{"formula": "SiGe", "sg": "Pmma", "xc": "DFT (PBE)", "volume [Å³ per atom]": 22}
{"formula": "WNbS3Te", "sg": "P3m1", "xc": "rev-vdW-DF2", "volume [Å³ per atom]": 20}
{"formula": "ScLa3", "sg": "Imm2", "case": "uniaxial strain ∥ [010]: +2.4%", "xc": "DFT (PBEsol)", "volume [Å³ per atom]": 32}
{"formula": "lanthanum hexaboride", "sg": "Pm-3m", "case": "under 5 GPa", "xc": "DFT (PBEsol)", "volume [Å³ per atom]": 10, "observed": "LaB6 (Pm-3m) at ambient pressure: volume 10.26 Å³/atom (diffraction)"}
{"formula": "rock-salt sodium hydride", "case": "biaxial ε_∥ = +1%, (001) plane", "xc": "SCAN", "volume [Å³ per atom]": 14, "observed": "unstrained NaH (Fm-3m): volume 14.53 Å³/atom (diffraction)"}
{"formula": "PdCrO2", "sg": "C2/m", "case": "+1.5% biaxial strain in the (001) plane", "xc": "PET-OMat-S (machine-learned potential)", "volume [Å³ per atom]": 12}
{"formula": "Hf2WV2C5", "sg": "R-3m", "xc": "rev-vdW-DF2", "volume [Å³ per atom]": 11}
{"formula": "Pt2Mo-type Ni2V", "xc": "MEAM (force field)", "remark": "doubtful: it relaxed to a cell whose proportions differ from the given one's by over 8%", "volume [Å³ per atom]": 12, "observed": "volume 11.57 Å³/atom (diffraction)"}
{"formula": "diantimony tritelluride", "sg": "R-3m", "case": "biaxial ε_∥ = -2%, (0001) plane", "xc": "PBE+D3(BJ)", "volume [Å³ per atom]": 31, "observed": "unstrained Sb2Te3 (R-3m): volume 31.97 Å³/atom (302 K, diffraction)"}
{"formula": "In9Co2K", "sg": "P6/mmm", "case": "biaxial ε_∥ = +3%, (10-10) plane", "xc": "r2SCAN meta-GGA", "volume [Å³ per atom]": 24, "observed": "unstrained In9Co2K (P6/mmm): volume 23.63 Å³/atom (293 K, diffraction)"}
{"formula": "Cd4PbTe5", "sg": "C2/m", "xc": "SevenNet-l3i5 (machine-learned potential)", "volume [Å³ per atom]": 30}
{"formula": "Sr2AgAuSb2", "sg": "P-6m2", "xc": "PET-OMat-S (machine-learned potential)", "volume [Å³ per atom]": 29}
{"formula": "zirconium titanate", "sg": "P-3m1", "xc": "PBE+D3(BJ)", "volume [Å³ per atom]": 13}
{"formula": "ScSi2NbO8", "sg": "I-4m2", "case": "biaxial ε_∥ = -3.6%, (110) plane", "xc": "MACE-MPA-0 (machine-learned potential)", "volume [Å³ per atom]": 11}
{"formula": "TiSi3O8", "sg": "P3m1", "xc": "SevenNet-0 (machine-learned potential)", "volume [Å³ per atom]": 19}
{"formula": "CoCaSi2O6 pyroxene", "case": "uniaxial strain ∥ [010]: -2%", "xc": "DFT (PBEsol)", "volume [Å³ per atom]": 11, "observed": "unstrained CoCaSi2O6 (C2/c): volume 11.09 Å³/atom (diffraction)"}
{"formula": "Mo3SnS8", "sg": "P-6m2", "xc": "rev-vdW-DF2", "volume [Å³ per atom]": 19}
{"formula": "sodium iron arsenide", "sg": "P4/nmm", "xc": "DFT (PBE)", "remark": "doubtful", "volume [Å³ per atom]": 18}
{"formula": "Cd3PbSe4", "sg": "R3m", "xc": "r2SCAN meta-GGA", "volume [Å³ per atom]": 31}
{"formula": "rock-salt zirconium(III) nitride", "sg": "Fm-3m", "case": "uniaxial strain ∥ [110]: -1.6%", "xc": "DFT (PBEsol)", "volume [Å³ per atom]": 12, "observed": "unstrained ZrN (Fm-3m): volume 11.99 Å³/atom (diffraction)"}
{"formula": "Al4InSb5", "sg": "Cm", "xc": "DFT (PBEsol)", "volume [Å³ per atom]": 30}
{"formula": "BiCuLi2", "sg": "Fm-3m", "xc": "PET-MAD-S 1.6 (machine-learned potential)", "volume [Å³ per atom]": 17}
{"formula": "2H-aluminum monophosphide", "case": "biaxial ε_∥ = +2%, (0001) plane", "xc": "r2SCAN meta-GGA", "volume [Å³ per atom]": 21}
{"formula": "Mn6CrSbO12", "sg": "C2/m", "xc": "PBE+U", "volume [Å³ per atom]": 11}